Computed values

GaSI [Pca2_1] / r2SCAN+rVV10 / lowest optical phonon frequency at Γ: 34 cm-1 / highest zone-centre phonon wavenumber with the longitudinal-optical (LO) correction: 376 cm-1 / static dielectric constant perpendicular to the layers: 5.98
Bi3CuZr5 [P6_3/mcm] / r2SCAN / average volume per atom: 22 Å³ per atom; vs measured: volume = 22.81 Å³/atom (293 K, diffraction)
Pb2Ni2NbSc [R3m] / r2SCAN / E_f: -0.3 eV/atom
dehydroxylated pyrophyllite (Al2Si4O11) [P-1] / a fit to the RPA's screening (on r2SCAN's bands) / screening wave vector: 1.37 Å⁻¹
gamma-calcium sulfate [P6_222] / HISS / calculated bandgap energy Eg from HISS: 8.60 eV / calculated Eg^dir − Eg (HISS): 0.00 eV
cobalt ludwigite (Co3O5B) / HSE06 / calculated band gap Eg: 2.9 eV
CdSrF4 [I4_1/a] / HSE06 / calculated minimum vertical gap between the valence and conduction bands: 6.47 eV
IrZnF6 [R-3], (01-15) surface plane / r2SCAN / surface energy σ: 0.5 J/m²